First-principles data

Compound, Space group, System, Functional, n(589 nm) with excitonic effects, observed
cubic francium barium strontium fluoride (Fr2BaSrF6), Fm-3m, -, HSE06+BSE, 1.570, -
chalcopyrite LiInS2, I-42d, -, HSE06+BSE, 2.431, "LiInS2 (Pna21): refractive index 2.2265 (single crystal, at 650 nm, middle principal value, as-grown)"
ilmenite-type MgGeO3, R-3, "+1% uniaxial strain along [0001], other dimensions held", HSE06+BSE, 1.912, "unstrained MgGeO3 (phase not stated): refractive index 1.759 (at 589 nm, greatest principal value)"
orthorhombic perovskite LaScO3, -, +1.6% biaxial strain in the (001) plane, G0W0+BSE, 2.085, "LaScO3 (Pnma): refractive index 2.11 (film, ellipsometry at 400 nm)"
cubic Mg2GeO4, Fd-3m, -2% biaxial strain in the (001) plane, HSE06+BSE, 1.831, "unstrained Mg2GeO4 (Fd-3m): refractive index 1.769 (powder, at 589 nm, grain immersion in white light)"
2H-AgAlO2, -, +1% uniaxial strain along [0001], HSE06+BSE, 2.476, -
hexagonal Y2O2S, P-3m1, -, HSE06+BSE, 2.276, refractive index 2.15
rhombohedral MgY2GeO6, R-3, -, G0W0+BSE, 1.998, -
cubic N2H8AtCl, F-43m, -, HSE06+BSE, 1.971, -
trigonal scandium gallium aluminum nitride (Sc2GaAl3N6), P3m1, -, HSE06+BSE, 2.680, -
OII-HfO2, -, +2.4% biaxial strain in the (001) plane, G0W0+BSE, 2.364, unstrained HfO2 (phase not stated): refractive index 1.95 (infrared)
trigonal indium aluminum nitride (InAl2N3), P-3m1, -0.8% uniaxial strain along [11-20], HSE06+BSE, 2.494, -
monoclinic sodium thallium indium bromide (Na2TlInBr4), P2/m, -, HSE06+BSE, 2.317, -
triclinic K2In2SiGe3O12, P1, -, HSE06+BSE, 1.877, -
tetragonal thallium cadmium zinc fluoride (Tl2CdZnF6), P4/mmm, at 6 GPa, HSE06+BSE, 1.960, -
orthorhombic Ge2N2O, Cmc21, +0.8% biaxial strain in the (001) plane, HSE06+BSE, 2.026, "Ge2N2O (phase not stated): refractive index 1.8 (film, GeO2 layer nitrided by long ammonia anneal)"
orthorhombic strontium tin oxide (SrSnO3), Cmcm, -, HSE06+BSE, 2.043, -
MgHgS2, R-3m, +0.5% biaxial strain in the (0001) plane, HSE06+BSE, 2.695, -
orthorhombic yttrium aluminum oxide (YAlO3), Pnma, -1.6% biaxial strain in the (001) plane, HSE06+BSE, 2.036, unstrained YAlO3 (Pnma): refractive index 1.938 (at 589 nm)
tetragonal HfZrGe2O8, I-4m2, -, HSE06+BSE, 2.078, -
tetragonal Sr2GeO4, I4/mmm, -, HSE06+BSE, 1.982, -
orthorhombic magnesium aluminum oxide (MgAl2O4), Imma, -, HSE06+BSE, 1.769, "MgAl2O4 (spinel, Fd-3m): refractive index 1.718 (isotropic)"
tetragonal Y2O2ClI, P4mm, on the lattice of La2O2ClI, HSE06+BSE, 2.181, -
rhombohedral magnesium aluminum tin oxide (MgAl2SnO6), R3, -, HSE06+BSE, 1.936, -